Task: estimate the r2SCAN meta-GGA result for LaK3Cl6 in Fm-3m, no. 225 (remark: doubtful).
Answer: direction-averaged hole mass m_h (harmonic mean) 2.696 m0

Q: What does SevenNet-l3i5 (machine-learned potential) give for ScYAlN3 in Imm2 (remark: without LO-TO splitting)?
A: The highest-frequency Γ mode without LO–TO splitting is 627 cm-1.

Task: estimate the DFT-LDA result for AlMo in P-6m2, no. 187.
Answer: volume per atom 15.0 Å3/atom

Task: estimate the DFT (PBEsol) result for Mn2OS in P-6m2, no. 187 (under 10 GPa).
Answer: a-axis length 2.903 Å, unit-cell parameter c 5.485 Å, mass density 6.550 g/cm³, ⟨d_NN⟩ 2.149 Å and ⟨d⟩ from the Mn site to its 6 NNs 2.166 Å

Q: What does DFT (PBEsol) give for Ni9CoFe2 in Cmmm, no. 65?
A: The formation energy per atom is -0.04 eV per atom.

Task: estimate the DFT (PBE) result for ordered Zr0.5Ti0.5WSi2 in Pmm2, no. 25 (under 4 GPa).
Answer: volume per atom 15.4 Å3/atom

Q: What does MACE-MPA-0 (machine-learned potential) give for ordered Zr0.5Ti0.5O2 in Cmmm, no. 65 (uniaxial strain ∥ [001]: -1.5%)?
A: The strain energy per atom is 2.537 meV atom⁻¹ and the axial stress under uniaxial loading (tensile positive) is -4.543 GPa.

Task: estimate the DFT-LDA result for a freestanding sheet of ordered PtSe1.5Te0.5 (remark: doubtful).
Answer: work function φ 5.19 eV

Task: estimate the DFT (PBEsol) result for a freestanding sheet of MoWTaS6 (+2.4% in-plane biaxial strain).
Answer: density of electronic states g(E) within roughly 0.2 eV on either side of the Fermi level 0.265 states/eV per atom, strain energy per atom 17.55 meV atom⁻¹ and mean in-plane 2D stress (positive = tensile) 3.730 N/m

Q: What does DFT (PBEsol) give for a sheet of NbS2 (on the lattice of HfS2)?
A: The work function φ is 5.55 eV.

Q: What does TPSS give for NiFe2 in P-3m1, no. 164 (under biaxial strain of -3.6% in the (0001) plane)?
A: The density of electronic states g(E) within roughly 0.2 eV on either side of the Fermi level is 1.124 states/eV per atom, the average Fermi velocity is 2.908 10⁵ m/s, the near-E_F spin polarization is -58.41 % and the largest local magnetic moment (spin contribution) is 2.476 μ_B.

Task: estimate the DFT (PBE) result for TlEuSSe in R3m, no. 160 (at the lattice parameters of YbTlSSe).
Answer: ⟨d_NN⟩ 2.894 Å and ⟨d⟩ from the Eu site to its 6 NNs 2.847 Å

Q: What does SevenNet-l3i5 (machine-learned potential) give for Fe7MnN2 in P4/mmm, no. 123?
A: The volume per atom is 10.1 Å3/atom.

Q: What does DFT (PBE) give for Fe2Mn in P-3m1, no. 164?
A: The density of electronic states g(E) within roughly 0.2 eV on either side of the Fermi level is 1.200 states/eV per atom, the average Fermi velocity is 2.799 10⁵ m/s, the near-E_F spin polarization is 51.97 % and the largest local magnetic moment (spin contribution) is 2.099 μ_B.

Task: estimate the DFT (PBE) result for ordered Nb0.5Ta0.5P in P-6m2, no. 187 (uniaxial strain ∥ [1-100]: -3%).
Answer: mean transverse normal strain 0.800 %

Q: What does MACE-MPA-0+D3(BJ) (machine-learned potential) give for ordered AlTe0.25Se0.5S0.25 in P3m1, no. 156?
A: The min. optical phonon freq. at Γ (imag. as negative) is 23.47 cm-1.

Task: estimate the r2SCAN meta-GGA result for ordered CdSn0.5Ge0.5As2 in C2, no. 5.
Answer: volume per atom 26.8 Å3/atom

Q: What does PET-OMat-S (machine-learned potential) give for TiKAsCl2 in P-6m2, no. 187?
A: The min. optical phonon freq. at Γ (imag. as negative) is 73.38 cm-1.

Q: What does HSE06 hybrid DFT give for AgMn3N in P-4m2, no. 115?
A: The theoretical energy band gap is 0.00 eV.

Task: estimate the PBE+D3(BJ) result for Mg2BiTe2 in P63/mmc.
Answer: formation energy per atom -0.27 eV per atom

In the lab, PdBr2 (C2/c) shows b = 3.96 Å (X-ray diffraction, on the paper's own axes). In the lab, PdBr2 (monoclinic, P21/c) shows a density of 5.173 g/cm³ (289 K).
Task: estimate the PBE+D3(BJ) result for PdBr2 in C2/c.
Answer: a-axis length 12.68 Å, unit-cell edge length b 3.941 Å, unit-cell parameter c 6.563 Å, mass density 5.502 g/cm³, ⟨d_NN⟩ 2.453 Å and β (conventional cell) 101.5 degrees

Task: estimate the DFT (PBEsol) result for AlInO3 in R32, no. 155 (+1% biaxial strain parallel to (0001), zero out-of-plane strain).
Answer: strain energy per atom 3.398 meV atom⁻¹ and mean biaxial stress (tension positive) 5.170 GPa

Q: What does PET-OMat-S (machine-learned potential) give for ordered AlP0.25As0.75 in Pmm2, no. 25?
A: The min. optical phonon freq. at Γ (imag. as negative) is 86.79 cm-1.

Task: estimate the DFT-LDA result for HfIr3 in Pm-3m.
Answer: theoretical energy band gap 0.00 eV

Task: estimate the DFT (PBE) result for NbNi4Ge3 in Pm, no. 6 (remark: doubtful: it includes the strain energy of another functional's geometry).
Answer: formation energy per atom -0.21 eV per atom

Q: What does r2SCAN meta-GGA give for TiTaV2C4 in P2/c, no. 13?
A: The volume per atom is 9.8 Å3/atom.

Task: estimate the DFT (PBE) result for CuZr in Pm-3m.
Answer: density of electronic states g(E) within roughly 0.2 eV on either side of the Fermi level 1.419 states/eV per atom and average Fermi velocity 2.830 10⁵ m/s

Task: estimate the rSCAN result for IrAl3 in P63/mmc.
Answer: density of electronic states g(E) within roughly 0.2 eV on either side of the Fermi level 0.209 states/eV per atom

As measured, BiSbSe2Te (R3m) has a highest zone-centre phonon of 186.6 cm⁻¹ (5 K, polarised Raman scattering).
Q: What does SevenNet-0+D3(BJ) (machine-learned potential) give for BiSbSe2Te in R3m (remark: without LO-TO splitting)?
A: The highest-frequency Γ mode without LO–TO splitting is 175 cm-1.

Task: estimate the MACE-MPA-0+D3(BJ) (machine-learned potential) result for Hg2CdTe3 in P3m1, no. 156.
Answer: volume per atom 35.3 Å3/atom

In the lab, GeBi2Te4 (R-3m) shows a volume of 29.61 Å³/atom (diffraction).
Q: What does PET-OMAD-S (machine-learned potential) give for GeBi2Te4 in I-4m2, no. 119?
A: The volume per atom is 32.3 Å3/atom.

Task: estimate the DFT (PBEsol) result for ordered CoNiGe0.5Si1.5 in Pm, no. 6 (uniaxial strain ∥ [001]: -1%).
Answer: volume per atom 11.9 Å3/atom